| Crystal | Space group | Case | Functional | Remark | Resistivity from phonons at 300 K (in the basal plane) [μΩ cm] | Resistivity from phonons at 300 K (along c) [μΩ cm] | Electron-phonon coupling constant λ | Electrons' mean free path at 300 K [nm] | experiment |
|---|---|---|---|---|---|---|---|---|---|
| Sr3PdAl3Ge2 | P-62m, #189 | - | DFT (r2SCAN) | - | 56.54 | 159.2 | 0.486 | 5.099 | - |
| TiCoAl | I4mm, #107 | -1% axial strain in the [001] direction | DFT-PBEsol | - | 45.51 | 34.52 | 0.492 | 3.569 | - |
| CuAl5 | P4/mmm, #123 | - | DFT-PBEsol | - | 4.061 | 5.621 | 0.408 | 15.12 | - |
| Sc4MgAg | P4/mmm, #123 | - | DFT (r2SCAN) | doubtful | 87.26 | 207.9 | 1.081 | 1.383 | - |
| AgAl4 | P-6m2, #187 | - | DFT (r2SCAN) | - | 5.922 | 10.74 | 0.428 | 13.99 | - |
| MgTiGa2 | P4/mmm, #123 | lattice fixed to that of MgZrGa2 | DFT-PBEsol | - | 15.82 | 13.58 | 0.231 | 10.57 | - |
| Sc4SbS4 | I4/m, #87 | lattice fixed to that of Sc4AsS4 | DFT (r2SCAN) | - | 39.31 | 28.36 | 0.236 | 9.152 | - |
| TaNbPd2 | P4/mmm | - | DFT (r2SCAN) | - | 17.38 | 13.32 | 0.548 | 5.287 | - |
| CaPdAuZn | R3m | - | DFT (r2SCAN) | - | 8.257 | 23.53 | 0.326 | 12.52 | - |
| Ba4GeP | P4/mmm, #123 | - | DFT (r2SCAN) | doubtful | 93.58 | 107.0 | 0.302 | 4.160 | - |
| Ti2VSi2 | P4/mbm, #127 | - | DFT (r2SCAN) | - | 21.02 | 23.64 | 0.187 | 9.109 | - |
| TiZrV2N4 | P3m1, #156 | lattice fixed to that of TiNbV2N4 | DFT (r2SCAN) | - | 79.19 | 43.19 | 1.033 | 2.280 | - |
| VNb2Mo5 | I4/mmm, #139 | - | DFT (r2SCAN) | - | 5.066 | 5.009 | 0.270 | 16.20 | - |
| Hf2InC MAX phase | - | - | DFT (r2SCAN) | - | 9.130 | 45.06 | 0.173 | 16.34 | resistivity 20 μΩ cm (polycrystal, 295 K), resistivity 19 μΩ cm (300 K) |
| MoZnSb | I4mm | - | DFT (r2SCAN) | - | 60.88 | 90.32 | 0.551 | 2.229 | - |
| YZrPSe | R3m, #160 | - | DFT (r2SCAN) | doubtful | 47.76 | 154.7 | 0.278 | 7.836 | - |
| LaIrCu | P-6m2 | - | DFT (r2SCAN) | - | 30.82 | 53.77 | 0.378 | 5.385 | - |
| TaNi | P4/nmm, #129 | - | DFT (r2SCAN) | - | 13.34 | 23.12 | 0.337 | 7.800 | - |
| BaAuSi | P-6m2, #187 | - | DFT (r2SCAN) | - | 27.99 | 365.1 | 0.618 | 4.482 | - |
| SrCoGa | P4/nmm, #129 | - | DFT-PBEsol | doubtful | 47.62 | 29.11 | 0.115 | 13.37 | - |
| Ti4Cu | I4/mmm | - | DFT (r2SCAN) | doubtful | 130.8 | 131.1 | 2.214 | 1.594 | - |
| Lu4N3 | I4/mmm, #139 | lattice fixed to that of Y4N3 | DFT (r2SCAN) | - | 55.24 | 66.35 | 0.450 | 4.361 | - |
| Ti4C3 | R3m, #160 | lattice fixed to that of Mo4C3 | DFT-PBEsol | doubtful | 52.80 | 590.6 | 2.385 | 9.948 | - |
| TiP | R3m | - | DFT (r2SCAN) | doubtful | 30.90 | 60.02 | 0.131 | 9.705 | - |